compound & space group & case & functional & remark & bulk modulus [GPa] & observed \\
\hline
Ti$_{2}$W$_{5}$ & No. 69 & - & PET-OMAD-S (machine-learned potential) & - & 226 & - \\
GeO$_{8}$SiSn$_{2}$ & No. 47 & - & rigid-ion Morse (force field) & - & 254 & - \\
L12 TiZn3 & Pm-3m & - & r2SCAN & - & 113 & - \\
wurtzite InN & No. 186 & - & SevenNet-0+D3(BJ) (machine-learned potential) & - & 119 & bulk modulus 139 GPa (wurtzite, from measured elastic constants) \\
Na3LiBr4 & P-43m & - & PBE & - & 15 & - \\
rock salt NSc & No. 225 & - & PBEsol & - & 214 & bulk modulus 221 GPa (powder, synchrotron XRD in a diamond anvil cell to 53.9 GPa) \\
Mo3SnS8 & P-6m2 & - & GFN1-xTB (tight binding) & doubtful: it relaxed to a cell whose proportions differ from the given one's by over 8% & 63 & - \\
BrNa$_{2}$PRb$_{2}$ & No. 99 & - & LDA & - & 21 & - \\
AsNiSi & No. 216 & - & MACE-MPA-0 (machine-learned potential) & doubtful: the cell is unstable against strain in DFT & 125 & - \\
fcc Rh & - & - & PBEsol & - & 298 & bulk modulus 264 GPa (fcc, ultrasound) \\
Ni$_{2}$PdPt & No. 65 & - & EAM (force field) & - & 198 & - \\
ordered GeS$_{1.5}$Se$_{0.5}$ & No. 44 & - & MACE-MPA-0 (machine-learned potential) & - & 57 & - \\
MgN$_{2}$Sn & No. 156 & on the lattice of MgGeN2 & PBE & - & 220 & - \\
N$_{8}$Si$_{5}$Zr & No. 6 & - & GFN1-xTB (tight binding) & - & 153 & - \\
Bi2Te3-type In$_{2}$Te$_{3}$ & - & on the lattice of Sb2Te3 & PBE+D3(BJ) & - & 24 & - \\
Fe$_{3}$Mn & No. 25 & - & PET-OMat-S (machine-learned potential) & - & 227 & - \\